Simulation summary

BEEF-vdW predicts that hexagonal Hf₄InGeN₂ (P6̄m2, No. 187) has an average DOS within approximately ±0.2 eV of the Fermi level of 0.388 states/eV per atom. LDA (VWN) predicts that TiTe2 (Fd-3m) has an average DOS within approximately ±0.4 eV of the Fermi level of 0.574 states/eV per atom. DFT (LDA) predicts that monoclinic gallium(III) sulfide (Cc, No. 9) (at 4 GPa) has a computed minimum direct band gap of 1.784 eV. Measurements on Ga2S3 (α, monoclinic, Cc) at ambient pressure find an optical gap of 3.44 eV. DFT-HSE06 predicts that Cu2In3 (P-3m1) (remark: without LO-TO splitting) has a highest Γ-point phonon frequency of 163 cm⁻¹. DFT-r2SCAN predicts that macedonite (lead titanate) (-2.4% uniaxial strain along [100]) has an elastic strain energy of 2.315 meV per atom and a uniaxial normal stress (compression negative) of -2.719 GPa. PBEsol+D3 gives rhombohedral InAl₄P₅ (R3m, No. 160) a V/N of 21.4 Å3/atom. DFT-PBEsol predicts that rhombohedral NaZnSeH (R3̄m, No. 166) has a static dielectric constant ε0 of 10.4. DFT (LDA) predicts that monoclinic Ga₂Se₃S₂ (Cm, No. 8) has a me* of 0.19 m₀. PET-OMAD-S (machine-learned potential) gives trigonal Ta₂NbV₂N₅ (P3m1, No. 156) a C44 of 199.0 GPa, a Hill-averaged Poisson ratio of 0.222, a longitudinal sound velocity vl (polycrystalline) of 7.484 km/s, a polycrystalline shear wave velocity of 4.476 km/s and a Debye temperature from elastic wave velocities of 688.8 K. DFT-PBEsol gives rhombohedral CdPbF₆ (R3̄, No. 148) a static dielectric constant ε0 of 7.0. DFT-r2SCAN gives monoclinic Ti₂Mo₂C₃ (C2/m, No. 12) (+0.75% biaxial strain in the (001) plane) a computed E_gap of 0.00 eV. DFT-HSE06 gives monoclinic MgRuSi₂O₆ (C2/m, No. 12) a computed E_gap of 2.55 eV. DFT-r2SCAN predicts that orthorhombic SrIr₂B₂ (Fddd, No. 70) has a V/N of 15.3 Å3/atom. Experimentally, it has a volume of 15.19 Å³/atom (diffraction). DFT-r2SCAN gives tetragonal HfZr₃V₄N₄ (I4mm, No. 107) a formation enthalpy of -1.36 eV per atom. TASK predicts that triclinic ZnLuGaSe₂STe (P1, No. 1) has a computed minimum direct band gap of 3.273 eV. DFT-PBEsol predicts that trigonal B₆As₅N (P31m, No. 157) has a static dielectric constant ε0 of 10.3.